DFT results

When unstrained Cr2Se3 (R-3) is measured, the ordered moment is 2.6 μB (for Cr, 6.5 K, quoted from the magnetic structure study of Adachi et al.). When rhombohedral chromium sesquiselenide (R-3, No. 148) (+2.4% equibiaxial strain in (0001)) is calculated with DFT-PBE, the largest spin moment on one atom is 2.870 μB, the energy relative to the unstrained cell is 7.504 meV/atom and the mean in-plane stress, positive in tension is 2.613 GPa.
When ZrWSe4 (P2/m, No. 10) is calculated with PBE+D3(BJ), the density of states within about 0.2 eV of the Fermi level is 0.517 states/eV per atom.
In experiments on CaTiO3 (orthorhombic perovskite, Pnma) at ambient pressure, the smallest direct gap is 3.5 eV (Gamma-Gamma, approximate). When cubic calcium titanium trioxide (Pm-3m, No. 221) (6 GPa) is calculated with LAK, the calculated smallest direct gap is 3.083 eV.
We ran DFT-r2SCAN on HfZrO4 (hafnium zirconate) (P-4m2, No. 115) (uniaxial strain ∥ [001]: +3%, transverse dimensions constant) and found that its mean electron effective mass is 1.01 electron masses.
We ran AM05 on LiAgF2 (Cm, No. 8) (uniaxial strain ∥ [100]: -2.4%, transverse dimensions constant) and found that its mean electron effective mass is 0.75 electron masses.
We ran GFN1-xTB (tight binding) on TiS2 (titanium disulphide) (P-3m1, No. 164) (-2.4% equibiaxial strain in (0001)) (remark: doubtful: it relaxed to a cell whose proportions differ from the given one's by over 8%) and found that its lowest optical phonon at the zone centre (negative if imaginary) is 234.6 cm⁻¹.
When unstrained BN (hexagonal, P63/mmc) is measured, the band gap is 6.4 eV (approximate). We ran rev-vdW-DF2 on hexagonal boron nitride (+2.4% equibiaxial strain in (0001)) and found that its calculated band gap is 3.30 eV.
In experiments on HgTe (F-43m), the shear modulus is 14.6 GPa (290 K, Hill average from single-crystal stiffnesses), the Young's modulus is 39.4 GPa (290 K, Hill average from single-crystal stiffnesses) and the Debye temperature is 141 K (from elastic constants, from ultrasonic elastic constants). We ran BLYP+D3(BJ) on HgTe (P3221) and found that its shear modulus (Hill average) is 24.56 GPa, its Young's modulus (Hill average) is 59.63 GPa, its elastic constant C33 is 68.24 GPa, its elastic constant C44 is 29.50 GPa, its transverse speed of sound in a polycrystal is 1.607 km/s and its elastic Debye temperature is 172.9 K.
When HfSn2SiO8 (Pmmm, No. 47) (-1% equibiaxial strain in (001)) is calculated with DFT-PBEsol, the mean electron effective mass is 0.30 electron masses.
We ran DFT-PBEsol on a 2D sheet of BiScSTe2 (biaxial strain ε∥ = +1%) and found that its mean electron effective mass is 0.14 electron masses.
In the lab, Si0.5Ge0.5 (alloy, amorphous) shows an optical gap of 1.43 eV (film, hydrogenated a-Si,Ge:H, about 50 at.% Ge, magnetron sputtered, Tauc plot). We ran DFT-PBEsol on SiGe (Cm, No. 8) (1.5 GPa) and found that its calculated band gap is 0.38 eV.
When Hf5CuSn3 (P63/mcm, No. 193) is calculated with SevenNet-0 (machine-learned potential), the volume is 20.6 Å³ per atom.
We ran DFT-PBEsol on La2AuCuSe4 (Pma2, No. 28) (-1.2% equibiaxial strain in (001)) and found that its calculated band gap is 1.02 eV.
We ran DFT-PBEsol on NaLiO4 (P2/m, No. 10) and found that its formation energy is -0.87 eV per atom.
Measurements on ScAs (Fm-3m) find a volume of 20.39 Å³/atom (diffraction). We ran DFT-PBE on B1 scandium monoarsenide and found that its volume is 20.7 Å³ per atom.
When Ba2VNiO6 (P4/mmm, No. 123) is calculated with PET-OMat-S (machine-learned potential), the bulk modulus is 109 GPa.
When Sn4S7Se (R3m, No. 160) (uniaxial strain ∥ [11-20]: +2.4%, transverse dimensions constant) is calculated with PET-OMat-S (machine-learned potential), the energy relative to the unstrained cell is 3.134 meV/atom and the uniaxial stress, positive in tension is 1.624 GPa.
In experiments on unstrained BiSb (R-3m), the density is 8.392 g/cm³ (284.15 K, specific gravity of Bi-Sb alloy). We ran DFT (LDA) on BiSb (bismuth antimonide) (R3m, No. 160) ([0001] axis strained uniaxially by +4.5%) and found that its lattice constant a is 4.349 Å, its lattice constant c is 11.74 Å, its density is 8.569 g/cm³, its mean distance to the nearest neighbour is 2.969 Å, its shortest distance from Bi to its first shell of neighbours is 2.969 Å and its longest distance from Bi to its first shell of neighbours is 3.424 Å.
When a 2D sheet of W2SeTe3 (uniaxially strained in-plane by +3%, normal to a shortest lattice vector, remaining dimensions unchanged) is calculated with Stillinger-Weber (force field), the lowest optical phonon at the zone centre (negative if imaginary) is 90.17 cm⁻¹.
We ran HSE06@PBE on CdMgBr2I2 (Pmm2, No. 25) and found that its calculated band gap is 3.18 eV.
We ran EAM (force field) on WPt (Pmma, No. 51) (-3% biaxial (100) strain at constant perpendicular cell length) and found that its energy relative to the unstrained cell is 40.83 meV/atom and its mean in-plane stress, positive in tension is -14.05 GPa.
When a sheet of In2SeS is calculated with DFT-r2SCAN (remark: without LO-TO splitting), the highest zone-center phonon frequency is 289 cm⁻¹.
We ran PET-OMat-S+D3(BJ) (machine-learned potential) on InGa3As4 (Cm, No. 8) (+0.8% equibiaxial strain in (100)) and found that its energy relative to the unstrained cell is 1.319 meV/atom and its mean in-plane stress, positive in tension is 1.073 GPa.
When InTe (indium(II) telluride) (P63/mmc, No. 194) is calculated with DFT (LDA), the shear modulus (Hill average) is 14.80 GPa, the Young's modulus (Hill average) is 37.84 GPa, the elastic constant C11 is 58.78 GPa, the elastic constant C12 is 20.38 GPa and the elastic constant C13 is 14.58 GPa.
We ran WC on RbCdBr3 (P63/mmc) and found that its calculated band gap is 2.68 eV.
When Ge3Si (P3m1, No. 156) (+2.4% equibiaxial strain in (0001)) is calculated with rev-vdW-DF2, the volume is 24.0 Å³ per atom.
When Mo2Se3Te (P3m1, No. 156) (+2.4% equibiaxial strain in (0001)) is calculated with PBE+D3(BJ), the mean electron effective mass is 0.68 electron masses.
When NbMoN2 (P-3m1, No. 164) (uniaxial strain ∥ [0001]: +3%, transverse dimensions constant) is calculated with DFT-r2SCAN, the calculated band gap is 0.00 eV.
When WCrRuB2 (Pnnm, No. 58) is calculated with DFT-PBE, the net magnetic moment is 0.09 μB per atom.
We ran DFT-PBE on NiFe2C2 (Pnnm, No. 58) and found that its formation energy is 0.35 eV per atom.
As measured, WO3 (P21/c) has a smallest direct gap of 3.5 eV (direct optical gap, photoelectrochemical). We ran DFT (LDA) on tetragonal tungstia (P4/ncc, No. 130) and found that its calculated smallest direct gap is 1.030 eV.
When Cd2HfSnO6 (I4/m) is calculated with SevenNet-0 (machine-learned potential), the formation energy is -1.93 eV per atom.